Simulation summary

[HSE06] B₄P₃Sb (I-42m): unit-cell parameter a = 4.693 Å, cell length c = 9.356 Å, volumetric mass density = 4.157 g cm⁻³, mean nearest-neighbour (NN) spacing = 1.994 Å, mean interatomic distance between antimony and its 4 nearest neighbouring atoms = 2.201 Å
[r2SCAN] Pt₂SnSb₃ (Pm), Pb_Sb defect (site 3 of 3), Pb doping level: 4.17%: unit-cell parameter a = 5.375 Å, cell parameter along the b axis = 3.997 Å, cell length c = 6.627 Å, average nearest-neighbor distance at the 4-coordinate dopant site = 2.806 Å, relative variation of the volume per atom = 0.262 %
[r2SCAN] Ag₄Cu₃ (C2/m): unit-cell parameter a = 9.528 Å, cell parameter along the b axis = 2.871 Å, cell length c = 7.592 Å, volumetric mass density = 9.952 g cm⁻³, mean nearest-neighbour (NN) spacing = 2.594 Å, interaxial angle β in the conventional cell = 91.01 degrees
[r2SCAN] chalcopyrite CdGeP₂, vanadium substitutional on Cd, V doping level: 25%: unit-cell parameter a = 5.738 Å, cell length c = 10.70 Å, average nearest-neighbor distance at the 4-coordinate dopant site = 2.423 Å, relative variation of the volume per atom = -1.970 %
[r2SCAN] Ti₃Fe₂Al (P4/mmm): unit-cell parameter a = 2.939 Å, cell length c = 9.582 Å
[r2SCAN] BaAl₂O₄ (Ama2): unit-cell parameter a = 8.807 Å, cell parameter along the b axis = 9.123 Å, cell length c = 5.171 Å
[HSE06] RbAgO₂ (C2/c): unit-cell parameter a = 7.008 Å, cell parameter along the b axis = 9.256 Å, cell length c = 5.808 Å
[r2SCAN] Ir₈ZnSn₁₅ (F-43m): unit-cell parameter a = 12.68 Å
[r2SCAN] Cu2GeTe3 (Cm): unit-cell parameter a = 7.316 Å, cell parameter along the b axis = 12.65 Å, cell length c = 4.290 Å
[r²SCAN+rVV10] α-SnO, Fe_Sn defect, 1 out of 16: unit-cell parameter a = 3.789 Å, cell length c = 4.752 Å, average nearest-neighbor distance at the 4-coordinate dopant site = 1.989 Å, relative variation of the volume per atom = -0.359 %
[HSE06] CsAlCl₄ (Pnma): unit-cell parameter a = 11.92 Å, cell parameter along the b axis = 7.253 Å, cell length c = 9.633 Å; vs lab value: a = 11.641, b = 7.116, c = 9.373 Å (diffraction, on the paper's own axes)
[PBEsol] VFe₄Al₃ (P4/mmm), Sn_Al defect (site 2 of 2), 1 out of 12: unit-cell parameter a = 2.849 Å, cell length c = 11.43 Å, average nearest-neighbor distance at the 8-coordinate dopant site = 2.547 Å, relative variation of the volume per atom = 1.659 %
[r2SCAN] zircon LuVO₄, In_V defect, 1 out of 6: unit-cell parameter a = 7.034 Å, cell length c = 6.372 Å, average nearest-neighbor distance at the 4-coordinate dopant site = 1.986 Å, relative variation of the volume per atom = 3.042 %
[r2SCAN] ordered Ge₀.₆₂₅Si₀.₃₇₅ (Pm): unit-cell parameter a = 6.487 Å, cell parameter along the b axis = 3.930 Å, cell length c = 6.795 Å
[r²SCAN+D3(BJ)] 1T-TiSe₂: unit-cell parameter a = 3.534 Å, cell length c = 6.046 Å; vs lab value: a = 3.54, c = 6.01 Å (1T)
[r2SCAN] SrPdNiZn (R3m): unit-cell parameter a = 4.288 Å, cell length c = 15.60 Å
[r2SCAN] wurtzite InP (P6₃mc), Mo_In defect, 1 out of 18: unit-cell parameter a = 4.155 Å, cell length c = 6.823 Å, average nearest-neighbor distance at the 4-coordinate dopant site = 2.373 Å, relative variation of the volume per atom = -0.969 %
[r2SCAN] Zr4FeNiAs2 (Pm): unit-cell parameter a = 5.351 Å, cell parameter along the b axis = 3.709 Å, cell length c = 7.570 Å, volumetric mass density = 7.382 g cm⁻³, mean nearest-neighbour (NN) spacing = 2.542 Å, mean interatomic distance between zirconium and its 7 nearest neighbouring atoms = 2.800 Å
[r2SCAN] V₃W₃Mo (P-1), Ti_Mo defect, 1 out of 4: unit-cell parameter a = 5.133 Å, cell parameter along the b axis = 6.721 Å, cell length c = 6.727 Å, average nearest-neighbor distance at the 8-coordinate dopant site = 2.703 Å, relative variation of the volume per atom = 0.171 %
[r²SCAN+D3(BJ)] ordered SnS₁.₅Te₀.₅ (Pm), Bi_Sn defect (site 2 of 4), 1 out of 8: unit-cell parameter a = 6.607 Å, cell parameter along the b axis = 3.770 Å, cell length c = 12.51 Å, average nearest-neighbor distance at the 6-coordinate dopant site = 2.751 Å, relative variation of the volume per atom = 1.136 %
[r2SCAN] Sr₄CaZn (P4/mmm): unit-cell parameter a = 4.039 Å, cell length c = 16.39 Å, volumetric mass density = 2.832 g cm⁻³, mean nearest-neighbour (NN) spacing = 3.719 Å, mean interatomic distance between strontium and its 5 nearest neighbouring atoms = 3.758 Å
[r2SCAN] Ti₃IrRhIn₃ (P3), Pt_Rh defect, 1 out of 6: unit-cell parameter a = 7.324 Å, cell length c = 3.043 Å, average nearest-neighbor distance at the 11-coordinate dopant site = 2.818 Å, relative variation of the volume per atom = 0.236 %
[PBEsol] Au₃Ag₈, (100) slab, slab thickness ca. 9 Å, Miller indices {510} referred to the underlying cubic lattice: unit-cell parameter a = 4.061 Å, cell parameter along the b axis = 10.33 Å, mean nearest-neighbour (NN) spacing = 2.804 Å, thickness excluding van der Waals radii = 8.115 Å
[r²SCAN+D3(BJ)] ordered Zr₀.₅Ti₀.₅Te₂ (P2/m): unit-cell parameter a = 6.607 Å, cell parameter along the b axis = 3.886 Å, cell length c = 6.737 Å; vs lab value: c = 6.55 Å (X-ray diffraction, on the paper's own axes)